- monoclinic ordered Sn0.5Ge0.5 (C2/m, No. 12), +0.75% isotropic strain within the (001) plane: PET-OMAD-S (machine-learned potential) volume 23 Å³/atom
- Rh2CoNiAl4 (P4/mmm): PET-OMat-S (machine-learned potential) volume 13 Å³/atom
- Pd: EAM (force field) volume 15 Å³/atom; vs observed: volume = 14.75 Å³/atom (diffraction)
- rhombohedral LiScF4 (R-3m, No. 166): SevenNet-0 (machine-learned potential) volume 11 Å³/atom
- smithsonite (ZnCO3) (R-3c, No. 167), uniaxially strained by -1.2% along [0001]: PET-MAD-S 1.6 (machine-learned potential) volume 9 Å³/atom; vs observed: unstrained ZnCO3 (R-3c): volume = 9.39 Å³/atom (diffraction)
- Sr3AlNbO7 (I4mm): SevenNet-l3i5 (machine-learned potential) volume 14 Å³/atom
- gamma-PtBi2, -3% isotropic strain within the (0001) plane: DFT (PBEsol) volume 25 Å³/atom; vs observed: unstrained PtBi2 (Pa-3): volume = 25.09 Å³/atom (diffraction)
- rhombohedral MnPd (R-3m, No. 166): DFT (PBEsol) (remark: not the ground state) volume 14 Å³/atom; vs observed: MnPd (P4/mmm): volume = 14.84 Å³/atom (diffraction)